Simulation summary

| formula | symmetry | system | theory | remark | result | measured |
|---|---|---|---|---|---|---|
| Sr2CAs2BrI | Cm | - | r2SCAN | - | formation energy -1.0 eV per atom | - |
| InGa3Al2N6 | C222 | - | optB88-vdW | doubtful: it includes the strain energy of another functional's geometry | formation energy -0.8 eV per atom | - |
| Ruddlesden-Popper Ba2ZrO4 | - | -4.5% biaxial strain in the (001) plane | rVV10 | - | volume 16 Å³ per atom | unstrained Ba2ZrO4 (I4/mmm): volume 17.16 Å³/atom (diffraction) |
| W2Al | I4/mcm | - | MACE-MPA-0 (machine-learned potential) | - | volume 15 Å³ per atom | - |
| LuRuZn2 | I4/mmm | - | PET-OMAD-S (machine-learned potential) | - | bulk modulus 133 GPa | - |
| La2IrAg | P4/mmm | - | rMS-RPBEl | - | formation energy -0.4 eV per atom | - |
| Mg2NiAg3 | R-3m | on the lattice of Mg2NiCu3 | PET-OMat-S (machine-learned potential) | without LO-TO splitting | highest zone-center phonon frequency 448 cm⁻¹ | - |
| CoCuAl2 | Pmc21 | - | PBEsol | without LO-TO splitting | highest zone-center phonon frequency 455 cm⁻¹ | - |